In₂O₂ClBr in Pmm2 (+2.25% shear strain between [100] and [001]) was studied in LDA (VWN), where its calculated minimum direct band gap equals 1.968 eV.

Ge₃Si₅ in Amm2 was studied in PBEsol0, where its calculated minimum direct band gap equals 1.762 eV.

Within HSE06@PBE, Mo₄S₃Se₅ in Pm (-0.5% uniaxial strain along [100]) is found to have a calculated minimum direct band gap of 1.591 eV.

Within GW (G0W0@PBE), antifluorite Na₂Te (+1.6% uniaxial strain along [111]) is found to have a calculated minimum direct band gap of 3.309 eV.

Within GW (G0W0@PBE), NaInS2 in R-3m (+2.4% biaxial strain in the (0001) plane) is found to have a calculated minimum direct band gap of 2.744 eV.

Within GW (G0W0@PBE), InSbSe₂Te in R3m (-1% biaxial strain in the (0001) plane) (remark: doubtful: the step to a band edge, which was taken from another method's bands, may not hold here) is found to have a calculated minimum direct band gap of 0.473 eV.

Within HSE06@PBE, CdZn₂O₃ in Cm (+2.25% uniaxial strain along [100], other dimensions held) is found to have a calculated minimum direct band gap of 1.700 eV.

Within r2SCAN+rVV10, Li₂CaGeO₄ in I4̄2m is found to have a calculated minimum direct band gap of 5.029 eV.

Experiment gives GaPO4 (P3121) at ambient pressure a band gap of 7.1 eV. alpha-GaPO4 in P3121 (at 16 GPa) was studied in DFT (PBE), where its calculated minimum direct band gap equals 4.809 eV.

Within HSE06@PBE, Cs2HfI6 in Fm-3m is found to have a calculated minimum direct band gap of 3.307 eV.

Experiment gives unstrained Ge2SSe (alloy, Pnma) a smallest direct gap of 1.38 eV (polarised absorption and photoreflectance). Within DFT-LDA, Ge₂SSe in Pmc2₁ (-1.5% biaxial strain in the (001) plane) is found to have a calculated minimum direct band gap of 0.734 eV.

Al₂PAs in R3m (-1% biaxial strain in the (0001) plane) was studied in PBE+D3, where its calculated minimum direct band gap equals 2.239 eV.

An ultrathin sheet of MoS₂ (+1.6% uniaxial strain in its plane, at right angles to a shortest lattice vector) was studied in HSE06@PBE, where its calculated minimum direct band gap equals 2.304 eV.

Measurements on unstrained RbBr (rocksalt, Fm-3m) find a band gap of 7.4 eV. RbBr in Pm-3m (+2% biaxial strain in the (001) plane, other dimensions held) was studied in HSE06@PBE, where its calculated minimum direct band gap equals 5.564 eV.

Within HSE06 hybrid DFT, Ca₃Ag₃PSb₂ in P6̄ (on the lattice of Ca3Ag3PAs2) is found to have a calculated minimum direct band gap of 0.182 eV.

Experimentally, ZnSe (F-43m) has a band gap of 2.58 eV (298 K, direct). ZnSe in P6₃/mmc was studied in LAK, where its calculated minimum direct band gap equals 1.515 eV.